Calculated properties

ordered W₀.₇₅Mo₀.₂₅O₃ [P4/mmm], -1% axial strain in the [100] direction / GGA-PBEsol / lattice constant c 3.807 Å / density 6.387 g/cm³ / mean distance to the nearest neighbour 1.891 Å / shortest distance from Mo to its first shell of neighbours 1.875 Å / longest distance from Mo to its first shell of neighbours 1.903 Å / mean transverse strain 0.074 %
CrI₆O₁₈Tl₂ [R3̄] / PBE+U / volume 16.8 Å³ per atom
wurtzite HgTe, constrained to the CdTe lattice / HSE / computed band gap 0.00 eV [measured: unstrained HgTe (F-43m): band gap = 0 eV (a semimetal, at an unstated temperature)]
ordered Sn₀.₅Ge₀.₅O [P4/nmm], (001)-plane biaxial strain: +1.5% / HSE06@PBE / computed smallest direct gap 2.593 eV